Calculated properties

* NaPbF3 (space group R3c): r2SCAN+rVV10 average volume per atom 15.3 Å3/atom
* Ba$_4$Co$_2$O$_{10}$Sr$_3$ (space group No. 71): r²SCAN computed band gap 0.58 eV
* O$_4$Rb$_2$TlV (space group No. 44): r²SCAN average volume per atom 20.3 Å3/atom
* Cu$_3$Ti$_2$ (space group No. 139): r²SCAN E$_{form}$ -0.10 eV/atom; vs experimental value: formation enthalpy = -46.8 kJ/mol (calorimetry)
* O$_2$Si (space group No. 217): r²SCAN average volume per atom 18.8 Å3/atom; vs experimental value: O2Si (P3221): volume = 12.55 Å³/atom (diffraction)
* Ca$_2$O$_4$Sn (space group No. 55): r²SCAN theoretical density 4.79 g/cm³, energy relative to competing phases -26 meV per atom, cohesive energy of the solid 5.42 eV/atom
* NaCrTe2 (space group Fd-3m): PBE theoretical density 5.24 g/cm³, energy relative to competing phases 37 meV per atom, cohesive energy of the solid 2.98 eV/atom
* Cl$_4$FeRb (space group No. 4): r2SCAN+U+rVV10 theoretical density 2.72 g/cm³, energy relative to competing phases -42 meV per atom